G0W0 with spin-orbit coupling predicts that the lithium tantalum niobium oxide Li8TaNb7O24 (space group R3) has a calculated band-gap energy of 5.3 eV. HSE06 gives the strontium lanthanum oxide Sr2La2O5 (space group Cmcm) a calculated band-gap energy of 4.5 eV. HSE06 predicts that Cu2BeGeSe4 (space group I-4) has a calculated band-gap energy of 1.4 eV. HSE06 predicts that the silver copper gallium selenide AgCuGa2Se4 (space group I-4) has a calculated band-gap energy of 1.3 eV. GW (G0W0@r²SCAN) predicts that Ba2NbO3N (space group Cmcm) has a calculated band-gap energy of 1.7 eV. HSE06 gives the copper vanadium oxide CuV4O11 (space group Cm) a calculated band-gap energy of 2.8 eV. HSE06 gives YCuTe2 (space group P3m1) a calculated band-gap energy of 1.2 eV. When YCuTe2 (low-temperature trigonal, P-3m1) is measured, the band gap is 0.6 eV (ceramic). HSE06 gives Cs2SiO2S (space group C2/m) a calculated band-gap energy of 4.8 eV. HSE06 predicts that the copper palladium sulfide CuPdS2 (space group P4_2/mmc) has a calculated band-gap energy of 0.0 eV. r2SCAN predicts that La2RhCu (space group P21/m) has a calculated band-gap energy of 0.0 eV. GW (G0W0@r²SCAN) predicts that the barium bismuth oxide Ba8Bi4O17 (space group Cm) has a calculated band-gap energy of 2.3 eV. r2SCAN predicts that AuGaO2 (space group P63/mmc) has a calculated band-gap energy of 0.3 eV.